{"formula": "AgPdSc2", "sg": "P4/mmm", "case": "(110) slab, film 11.7 angstroms in thickness", "xc": "r2SCAN+D3(BJ)-ATM", "remark": "doubtful: the k-mesh, or the interpolation on it, may be too coarse", "N(E) within ~0.2 eV of E_F [states/eV per atom]": 0.745}
{"formula": "B2 AlSc", "xc": "MN15-L", "N(E) within ~0.4 eV of E_F [states/eV per atom]": 0.382}
{"formula": "Ga5PAs3Sb", "sg": "Imm2", "case": "(010) surface, 6.1 Å film", "xc": "HSE06", "remark": "doubtful: it includes the strain energy of another functional's geometry", "surface energy γ [J/m²]": 0.69}
{"formula": "Al3NiRh2", "sg": "P4/mmm", "case": "(110) slab, film 8.4 angstroms in thickness", "xc": "PBEsol", "vacuum work function [eV]": 4.88}
{"formula": "Ga2AuSc3", "sg": "P4/mmm", "xc": "PET-OMat-S (machine-learned potential)", "bulk modulus B_0 [GPa]": 83}
{"formula": "Sn2Pd4MgSr", "sg": "R-3m", "case": "(11-20) slab, film 11.3 angstroms in thickness", "xc": "r2SCAN+D3(BJ)-ATM", "vacuum work function [eV]": 3.91}
{"formula": "ZnAuLa2Si2", "sg": "P-6m2", "case": "(11-20) slab, film 6.4 angstroms in thickness", "xc": "HSE06", "calculated energy band gap [eV]": 0.00}
{"formula": "BiIn3Se", "sg": "P21/m", "case": "(010) slab, film 8.9 angstroms in thickness", "xc": "HISS+SOC", "calculated energy band gap [eV]": 0.49}
{"formula": "SrAuGa2Sn", "sg": "Imm2", "case": "(100) surface, 4.4 Å film", "xc": "r²SCAN", "mean distance to the closest neighbouring atom [Å]": 2.725, "slab thickness between the outermost nuclei [Å]": 2.690, "minimum distance between any two atoms [Å]": 2.552}
{"formula": "scheelite lutetium orthovanadate", "case": "substitutional Dy on the Lu site (Dy(Lu)), x_Dy = 12.5%", "xc": "r²SCAN", "remark": "doubtful", "calculated widest band gap in the vicinity of the Fermi level [eV]": 1.129, "experiment": "undoped LuVO4 (I41/amd): band gap = 3.87 eV (luminescence excitation spectra)"}
{"formula": "MgPtNiAl", "sg": "F-43m", "xc": "HSE06", "N(E) within ~0.2 eV of E_F [states/eV per atom]": 0.369, "mean carrier speed at the Fermi energy [10⁵ m/s]": 8.733}
{"formula": "Ge2Si", "sg": "P21", "case": "(001) surface, 11.7 Å film, hydrogen-capped", "xc": "r²SCAN", "γ (relative to bulk and molecular H2) [J/m²]": 0.337}
{"formula": "LaNiCuSi2", "sg": "P4/nmm", "case": "(100) surface, 6.1 Å film", "xc": "LDA", "N(E) within ~0.2 eV of E_F [states/eV per atom]": 0.687}
{"formula": "cubic strontium titanate", "sg": "Pm-3m", "case": "substitutional Pt on the Ti site (Pt(Ti)), 1 out of 8", "xc": "DSH", "calculated widest band gap in the vicinity of the Fermi level [eV]": 4.247, "calculated HOMO-LUMO energy gap ΔE_HL [eV]": 4.247, "experiment": "undoped SrTiO3 (cubic perovskite, Pm-3m): band gap = 3.2 eV"}
{"formula": "Hg2CdS3", "sg": "Cm", "case": "neutral antisite Hg on the S sublattice (Hg(S)) (next to 1 Cd and 3 Hg), 30-site supercell", "xc": "HISS+SOC", "calculated widest band gap in the vicinity of the Fermi level [eV]": 1.726}
{"formula": "AlIr2Mg2", "sg": "Immm", "case": "(100) slab, film 7.8 angstroms in thickness", "xc": "optPBE-vdW", "surface energy γ [J/m²]": 1.82}
{"formula": "AlSr2O4", "sg": "I4/mmm", "case": "(100) slab, film 9.4 angstroms in thickness", "xc": "r²SCAN", "mean distance to the closest neighbouring atom [Å]": 2.073, "slab thickness between the outermost nuclei [Å]": 7.848, "minimum distance between any two atoms [Å]": 1.824}
{"formula": "Ga3Sc9O2", "sg": "P-3m1", "xc": "LDA", "N(E) within ~0.4 eV of E_F [states/eV per atom]": 0.849}
{"formula": "Al4Pt4Ba", "sg": "I4/m", "xc": "PBEsol", "formation energy from the elements [eV atom⁻¹]": -0.91}
{"formula": "hexagonal tungsten carbide", "sg": "P-6m2", "case": "substitutional Si on the C site (Si(C)), x_Si = 5.56%", "xc": "TM", "N(E) within ~0.4 eV of E_F [states/eV per atom]": 0.179}
{"formula": "Ba5Cr5O14", "sg": "P-3m1", "xc": "HSE12", "remark": "not the ground state; doubtful", "calculated widest band gap in the vicinity of the Fermi level [eV]": 2.179}
{"formula": "Zn2AuPt3", "sg": "P4/mmm", "case": "(110) slab, film 8.0 angstroms in thickness", "xc": "r²SCAN", "surface energy γ [J/m²]": 1.64}
{"formula": "AlPt3Mg2", "sg": "Cmmm", "case": "(010) slab, film 18.5 angstroms in thickness", "xc": "r²SCAN", "N(E) within ~0.2 eV of E_F [states/eV per atom]": 0.309}
{"formula": "SrHOI", "sg": "P63mc", "case": "(11-20) slab, film 4.2 angstroms in thickness", "xc": "HISS", "electron affinity (EA) [eV]": 1.77}